Computed values

Compound & Space group & System & Theory & Result & experiment \\
\hline
Al2BP3 & P3m1 & Se substituting for P (next to 4 Al), 8.33% Se & r2SCAN & a-axis lattice constant 3.663 Å; c-axis lattice parameter 9.150 Å; average distance from the impurity site to the 4 nearest atoms 2.459 Å; relative variation of the volume per atom 0.837 % & - \\
CaCu5-type YNi$_5$ & - & - & PBEsol & a-axis lattice constant 4.812 Å; c-axis lattice parameter 3.902 Å; density 8.117 g/cm3; mean NN distance 2.459 Å; mean nearest-neighbour (NN) distance of nickel for a coordination number of 6 2.397 Å & a = 4.867, c = 3.973 Å (diffraction), density 7.76 g/cm³ (CaCu5 type, X-ray density from lattice constants) \\
trigonal WMoN$_2$ & No. 156 & substitutional F impurity at the N site (site 2 of 4), 1 of 16 replaced & PBE & a-axis lattice constant 2.877 Å; c-axis lattice parameter 11.59 Å; average distance from the impurity site to the 6 nearest atoms 2.389 Å; relative variation of the volume per atom 1.971 % & - \\
tetragonal In$_2$GaAlN$_4$ & No. 82 & - & PBE & a-axis lattice constant 4.778 Å; c-axis lattice parameter 9.365 Å & - \\
In2GaAlSb4 & Cm & - & PBEsol & a-axis lattice constant 14.85 Å; lattice parameter b 4.473 Å; c-axis lattice parameter 7.732 Å; density 5.343 g/cm3; mean NN distance 2.694 Å; lattice parameter β (conventional cell) 100.1 ° & - \\
orthorhombic FeNiB$_2$ & No. 38 & - & PBE & a-axis lattice constant 2.995 Å; lattice parameter b 2.914 Å; c-axis lattice parameter 7.348 Å; density 7.052 g/cm3; mean NN distance 1.963 Å; smallest interatomic separation 1.819 Å & - \\
tetragonal TiNbN$_2$ & No. 141 & - & PBEsol & a-axis lattice constant 4.300 Å; c-axis lattice parameter 8.594 Å; density 7.056 g/cm3; mean NN distance 2.117 Å; smallest interatomic separation 2.106 Å & - \\
monoclinic hafnium titanate (HfTiO$_4$) & No. 12 & - & PBE & a-axis lattice constant 12.72 Å; lattice parameter b 3.887 Å; c-axis lattice parameter 6.804 Å; density 5.990 g/cm3; mean NN distance 1.914 Å; lattice parameter β (conventional cell) 106.9 ° & HfTiO4 (Pbcn): density 7.21 g/cm³ \\
tetragonal Sc$_2$O$_2$Se & No. 139 & - & r2SCAN & a-axis lattice constant 3.609 Å; c-axis lattice parameter 11.33 Å & - \\
tetragonal Co$_2$PtNiAl$_4$ & No. 123 & - & PBEsol & a-axis lattice constant 2.814 Å; c-axis lattice parameter 12.26 Å; density 8.201 g/cm3; mean NN distance 2.484 Å; smallest interatomic separation 2.453 Å & - \\
monoclinic Mo$_2$SbS$_2$ & No. 11 & - & PBE & a-axis lattice constant 6.597 Å; lattice parameter b 3.196 Å; c-axis lattice parameter 9.511 Å; density 6.510 g/cm3; mean NN distance 2.466 Å; lattice parameter β (conventional cell) 106.1 ° & a = 6.509, b = 3.182, c = 9.355 Å (powder X-ray diffraction, on the paper's own axes) \\
rhombohedral HgIn & No. 166 & substitutional Zn impurity at the In site, 25% Zn substitution & PBE & a-axis lattice constant 3.692 Å; c-axis lattice parameter 13.25 Å; average distance from the impurity site to the 6 nearest atoms 3.070 Å; relative variation of the volume per atom -4.625 % & - \\